First-principles data

PET-OMat-S (machine-learned potential) run on orthorhombic Co3Cu3Ni2 (Pmm2, #25) finished: lowest zone-centre optic mode frequency (negative when imaginary) = 64.53 cm^-1
SevenNet-0 (machine-learned potential) run on rhombohedral Ti3Nb2N5 (R-3m, #166) finished: lowest zone-centre optic mode frequency (negative when imaginary) = 88.76 cm^-1
SevenNet-l3i5 (machine-learned potential) run on rhombohedral BaCaF2Cl2 (R3m, #160) finished: lowest zone-centre optic mode frequency (negative when imaginary) = 45.32 cm^-1
MACE-MPA-0 (machine-learned potential) run on orthorhombic Pb2ZrTiO6 (Pmm2, #25), (001) plane strained biaxially by -0.5% (remark: doubtful: it relaxed to a cell whose proportions differ from the given one's by over 8%) finished: lowest zone-centre optic mode frequency (negative when imaginary) = 37.91 cm^-1
SevenNet-l3i5 (machine-learned potential) run on tetragonal MnFePd3Ni3 (P-4m2, #115) finished: lowest zone-centre optic mode frequency (negative when imaginary) = 54.30 cm^-1
GFN1-xTB (tight binding) run on MnP-type NiSi (Pnma, #62) (remark: doubtful: it relaxed to a cell whose proportions differ from the given one's by over 8%) finished: lowest zone-centre optic mode frequency (negative when imaginary) = 71.91 cm^-1
GFN1-xTB (tight binding) run on graphite (C) (P63/mmc, #194), (0001) plane strained biaxially by +3% finished: lowest zone-centre optic mode frequency (negative when imaginary) = 12.14 cm^-1
PBEsol run on Mg3GaC (Pm-3m) finished: lowest zone-centre optic mode frequency (negative when imaginary) = 134.3 cm^-1
PET-OMat-S (machine-learned potential) run on HfTiO4 (Pc), -2.4% biaxial strain in the (001) plane, other dimensions held finished: lowest zone-centre optic mode frequency (negative when imaginary) = 125.6 cm^-1
PBEsol run on rhombohedral GaScN2 (R-3m, #166) finished: lowest zone-centre optic mode frequency (negative when imaginary) = 135.4 cm^-1
SevenNet-l3i5 (machine-learned potential) run on CuAu-ordered GaAlN2 (P-4m2) finished: lowest zone-centre optic mode frequency (negative when imaginary) = 245.2 cm^-1
r2SCAN+D3(BJ) run on β-Ge3N4 finished: lowest zone-centre optic mode frequency (negative when imaginary) = 112.6 cm^-1, average ε_∞ = 4.748, long-wavelength refractive index n_∞ averaged over polarisation directions = 2.179; vs experimental value: Ge3N4 (Fd-3m): refractive index = 2.4 (Brillouin scattering combined with laser ultrasonics)
MACE-MPA-0 (machine-learned potential) run on orthorhombic MnCoPt6 (Pmm2, #25) finished: lowest zone-centre optic mode frequency (negative when imaginary) = 61.25 cm^-1
r2SCAN+D3(BJ)-ATM run on InGaSe2 (R3m) finished: lowest zone-centre optic mode frequency (negative when imaginary) = 48.69 cm^-1
PET-OMAD-S+D3(BJ) (machine-learned potential) run on rhombohedral LaGaO3 (R-3c) finished: lowest zone-centre optic mode frequency (negative when imaginary) = 96.03 cm^-1
PBE run on hexagonal HfMoN2 (P-6m2, #187), (0001) plane strained biaxially by -3% finished: lowest zone-centre optic mode frequency (negative when imaginary) = -41.74 cm^-1